crystal & space group & system & theory & remark & result & expt. \\
\hline
monoclinic Co₆PdNi & Pm, monoclinic & -1.5% biaxial strain in the (001) plane & GGA-PBEsol & - & electronic DOS in a window of about ±0.2 eV centered on the Fermi energy 1.092 states/eV per atom; spin polarization near EF -73.11 %; maximum local spin moment 1.664 Bohr magnetons; ⟨σ∥⟩ (tension positive) -8.058 GPa & - \\
bcc Co & - & - & GGA-PBEsol & - & electronic DOS in a window of about ±0.2 eV centered on the Fermi energy 1.480 states/eV per atom; mean Fermi velocity ⟨vF⟩ 3.205 10⁵ m/s; spin polarization near EF -80.81 %; maximum local spin moment 1.830 Bohr magnetons & Co (Im-3m): ordered moment 1.7 μB (film, for Co) \\
PtSSe & - & two-dimensional crystal, on the lattice of SnSSe & rSCAN & doubtful & IP 6.6 eV & - \\
rhombohedral ordered In₁.₅Al₀.₅O₃ & R3, rhombohedral & +1.6% biaxial strain in the (0001) plane & SevenNet-l3i5 (machine-learned potential) & - & V/N 12 Å³/atom & - \\
tetragonal Ag₂Cu₂PBr & P4mm, tetragonal & - & DFT-LDA & - & calculated electronic band gap 0.0 eV & - \\
Pt3PdGe4 & Pm & - & r2SCAN meta-GGA & - & distance from palladium to the closest atom in its first coordination shell 2.487 Å; maximum distance from Pd to its first-shell neighbors 3.003 Å & - \\
tetragonal Ba₃Mo₂O₇ & I4/mmm, tetragonal & -1% biaxial strain in the (110) plane & GGA-PBE & - & electronic DOS in a window of about ±0.4 eV centered on the Fermi energy 0.366 states/eV per atom & - \\
CoCl₂ & - & two-dimensional crystal, +3.6% biaxial strain in its plane & r2SCAN meta-GGA & - & maximum local spin moment 2.626 Bohr magnetons; ΔE vs. the undeformed cell 16.60 meV per atom; mean normal membrane stress (tension positive) 1.899 N/m & - \\
WMo2 & P-3m1 & +2.4% biaxial strain in the (0001) plane & EAM (force field) & without LO-TO splitting & top zone-centre optical mode 237 cm^-1 & - \\
monoclinic ordered AlTa₀.₅Nb₀.₅S₄ & C2, monoclinic & -3% biaxial strain in the (001) plane & GGA-PBEsol & doubtful & hole effective mass mh* harmonically averaged over directions 0.975 m₀ & - \\
rhombohedral Al₂O₃ & R3m, rhombohedral & - & PET-MAD-S 1.6+D3(BJ) (machine-learned potential) & without LO-TO splitting & top zone-centre optical mode 875 cm^-1 & Al2O3 (corundum, R-3c): highest zone-centre phonon 751 cm⁻¹ (ceramic, Raman backscattering) \\
Ag & - & - & revPBE+D3(BJ) & - & electronic DOS in a window of about ±0.2 eV centered on the Fermi energy 0.257 states/eV per atom; mean Fermi velocity ⟨vF⟩ 14.49 10⁵ m/s & - \\